DFT results

Task: estimate the PET-OMAD-S (machine-learned potential) result for a sheet of BiTeI (+1.5% equibiaxial in-plane strain).
Answer: lowest q = 0 optical phonon frequency ν_opt (minus sign if imaginary) 61.41 cm^-1

Q: What does DFT (PBE) give for KScSTe in R3m (+0.75% uniaxial strain along [11-20])?
A: The calculated minimum vertical band gap is 1.279 eV.

Q: What does rSCAN give for ordered Ge0.5Si0.5O2 in C2, #5 ([001] axis strained uniaxially by -0.5%)?
A: The CBM effective mass is 0.61 m0.

Task: estimate the RPBE result for a sheet of GeSb2Se2Te2 (-0.75% biaxial strain in its plane).
Answer: hole effective mass mh* harmonically averaged over directions 0.374 m0

Q: What does SevenNet-0 (machine-learned potential) give for ordered NiGe0.125Si0.875 in Pm, #6 (-1.5% (100) biaxial strain)?
A: The E(ε) − E(0) is 1.945 meV atom⁻¹ and the ⟨σ∥⟩ (tension positive) is -1.657 GPa.

Task: estimate the DFT (PBE) result for Ti6BSi2 in P-62m, #189.
Answer: atomic volume 14.7 Å³ per atom
Experimentally, it has a volume of 14.86 Å³/atom (diffraction).

Task: estimate the DFT (PBEsol) result for a sheet of MoCrO6.
Answer: average nearest-neighbor distance 1.695 Å, thickness t measured between outermost atomic centres 5.980 Å, a 3.532 Å, b 3.957 Å and mean Cr-site bond distance (CN = 5) 1.816 Å

Q: What does DFT-LDA give for MoHfCN in P3m1, #156?
A: The formation energy per atom is -0.86 eV atom⁻¹.